Computed values

1. Ta3Co5 (Cmmm): r2SCAN meta-GGA volume 12.9 Å³/atom
2. trigonal ordered Cd$_{0.5}$Mg$_{0.5}$S$_{0.25}$Se$_{0.75}$ (P3m1, trigonal): DFT (PBEsol) volume 26.2 Å³/atom
3. CaF2-type CoSi$_2$: DFT-LDA volume 12.3 Å³/atom [measured: volume = 12.87 Å³/atom (diffraction)]
4. CsRbMg2P2 (P4mm): r2SCAN meta-GGA volume 28.1 Å³/atom
5. orthorhombic ordered CsSnCl$_{2.5}$I$_{0.5}$ (Amm2, orthorhombic): HSE06 hybrid DFT volume 38.5 Å³/atom
6. hexagonal Sc$_3$C (P6$_3$/mcm, hexagonal): SevenNet-0 (machine-learned potential) volume 19.7 Å³/atom
7. L12 GaFe$_3$, ε$_{biax}$ = +1% in the (001) plane: DFT (PBEsol) volume 11.7 Å³/atom [measured: unstrained GaFe3 (Pm-3m): volume = 12.45 Å³/atom (diffraction)]
8. tetragonal AlB$_2$N$_3$ (I$\bar{4}$m2, tetragonal), ε$_{biax}$ = +1% in the (001) plane: r2SCAN meta-GGA volume 7.4 Å³/atom